Simulation summary

At the r²SCAN level, a film, in (001) orientation, of ZrGeO4 (zirconium germanate) (about 10 Å thick, with S for the outermost O) shows an ionization energy of 6.3 eV.
At the HSE06@PBE level, WZ aluminum arsenide shows a computed Eg of 2.4 eV. Measurements on AlAs (cubic, F-43m) find a band gap of 2.16 eV (indirect).
According to GGA-PBEsol, Pb-site Mn (6-fold site) in shandite-type Pb2Rh3Se2 (1 in 8) has an electronic DOS in a window of about ±0.4 eV centered on the Fermi energy of 0.436 states/eV per atom, a DOS spin polarization near EF of 1.77 %, a net spin magnetization integrated over the cell of 5.016 μB and a maximum site-projected spin moment of 4.298 μB.
At the r²SCAN level, the Al2AgNi(11-20) surface in R3m (4.3 Å film) (remark: doubtful: it includes the strain energy of another functional's geometry) shows a surface formation energy of 1.3 J/m².
According to LDA, ordered InSe0.5S0.5 in P-6m2 has a heat of formation of -0.6 eV per atom.
At the GGA-PBE level, the WHfN2(10-10) surface in P-3m1 (10.1 Å film) shows a vacuum work function of 3.1 eV.
At the vdW-DF-C09 level, neutral H at an interstitial site in GeBi2Sb2S7 in P3m1 (36-atom cell) (remark: doubtful) shows a net spin magnetization integrated over the cell of 0.001 μB and a maximum site-projected spin moment of 0.000 μB.
According to GGA-PBEsol, a neutral Ta monovacancy in TaHfC2 in R-3m (28-atom cell) has an electronic DOS in a window of about ±0.4 eV centered on the Fermi energy of 0.240 states/eV per atom.
At the HSE level, a 2D slab of WSSe in P-3m1 (1 layer) shows a computed Eg of 2.4 eV. As measured, WSSe (P3m1) has an optical gap of 1.89 eV (film, 1 layer, 4 K, reflectance contrast and photoluminescence).
At the TPSS level, Ta substituting for Zr in ZrO2 in P42/nmc (1 in 8) shows a net spin magnetization integrated over the cell of 0.969 μB and a maximum site-projected spin moment of 0.630 μB.
At the WC level, Ga-site Zn (site 2 of 3) in InGa5N6 in R3 (20% Zn) shows a computed largest spacing between adjacent energy levels near the Fermi level of 1.202 eV and a computed HOMO-LUMO energy gap ΔEHL of 0.000 eV.
According to GGA-PBEsol, the δ-tungsten mononitride(11-20) surface in P-6m2 (5.7 Å film) has an electronic DOS in a window of about ±0.2 eV centered on the Fermi energy of 0.335 states/eV per atom.
According to GGA-PBEsol, the (110) surface of zinc-blende GaN in F-43m (9.5 Å film) has a computed minimum direct band gap of 1.661 eV. Experimentally, bulk GaN (zincblende, F-43m) has a band gap of 3.3 eV (0 K, direct).
According to HSE06@PBE, a film, in (001) orientation, of GeO2 (germania) (about 7 Å thick) has a computed minimum direct band gap of 2.269 eV.
According to GGA-PBEsol, Ga substituting for Al (10-fold site) in CaCoAuAl9 in P-6m2 (1 in 18) has a lattice constant a of 8.040 Å, a lattice constant c of 3.874 Å, a mean dopant-site bond length (CN = 10) of 2.802 Å and a lattice volume change on a per-atom basis of -0.188 %.
At the GGA-PBE level, the (10-10) surface of ScHfSi in P63/mmc (4.0 Å film) shows an electronic DOS in a window of about ±0.2 eV centered on the Fermi energy of 1.500 states/eV per atom.
According to GGA-PBEsol, Sn substituting for Ga in InGaNSb in P3m1 (25% Sn) has an electronic DOS in a window of about ±0.4 eV centered on the Fermi energy of 0.257 states/eV per atom.
At the LDA level, a neutral In monovacancy in ordered In0.25Ga0.5Al0.25As in P-4m2 (64-atom cell, from the pure elements) (remark: doubtful: it includes the strain energy of another functional's geometry) shows a ΔEf of 3.0 eV.
According to PBE+D3(BJ), a sheet of BiNbC2 in R3m (4 layers) has a ⟨dNN⟩ of 2.117 Å, a height difference Δz between the highest and lowest atoms of 25.11 Å and an average interlayer distance d of 7.144 Å.
At the SevenNet-l3i5 (machine-learned potential) level, Cu3Ni2 in C2/m shows a Hill shear modulus of 55.77 GPa, a Young's modulus E in the Hill approximation of 149.8 GPa, a νH of 0.343, a vL (polycrystal) of 5.083 km/s, a transverse sound velocity vt of the polycrystalline aggregate of 2.483 km/s and a θD from the mean sound velocity of 369.9 K.
According to HSE06@PBE, a 2D slab of ZrHf2Se6 in P-31m (1 layer) has a computed Eg of 1.3 eV.
At the PET-OMAD-S+D3(BJ) (machine-learned potential) level, ordered AlAs0.25P0.75 in P-43m shows a vL (polycrystal) of 6.987 km/s, a transverse sound velocity vt of the polycrystalline aggregate of 3.784 km/s and a θD from the mean sound velocity of 459.4 K.
According to LDA, the (110) surface of OsCoSb4 in P2/m (5.6 Å film) has a vacuum work function of 4.4 eV.
At the HSEsol level, a 2D slab of SnGePBr shows an ionization energy of 5.5 eV.
At the PET-MAD-S 1.6 (machine-learned potential) level, the AlIn2PAs2(010) surface in Cm (4.1 Å film) shows a surface formation energy of 0.6 J/m².
According to PBE+D3(BJ), a neutral S monovacancy (site 3 of 3) in ordered MoS1.5Se0.5 in Pmn2_1 (24-atom cell) has a computed HOMO-LUMO energy gap ΔEHL of 0.116 eV.
According to optB88-vdW, Li-site Cu in Hg3Li in P6_3/mmc (under +1.2% of biaxial strain in the (0001) plane, 1 in 6) (remark: doubtful: it includes the strain energy of another functional's geometry) has a substitution energy E_sub of 1.5 eV.
According to SevenNet-l3i5 (machine-learned potential), VTi2Hf2N5 in Imm2 has a Hill shear modulus of 109.8 GPa, a Young's modulus E in the Hill approximation of 289.1 GPa, a Γ-point frequency of the computational cell's topmost phonon branch of 568.6 1/cm, a νH of 0.316, a vL (polycrystal) of 6.670 km/s and a transverse sound velocity vt of the polycrystalline aggregate of 3.457 km/s.
According to GFN1-xTB (tight binding), ordered Si0.5Ge0.375Sn0.125 in Cm has an electronic DOS in a window of about ±0.4 eV centered on the Fermi energy of 0.115 states/eV per atom.
At the GGA-PBE level, HfScN2 in P4/mmm (remark: doubtful: it includes the strain energy of another functional's geometry) shows a formation energy referenced to the Fm-3m phases of HfN and ScN of -85.99 meV atom⁻¹.
At the r²SCAN level, MnP-type iridium monosilicide shows an electronic DOS in a window of about ±0.2 eV centered on the Fermi energy of 0.368 states/eV per atom.
According to LDA, a 2D slab of PbBrI in R3m (3 layers) has a cleavage energy Ecl of 0.2 J/m².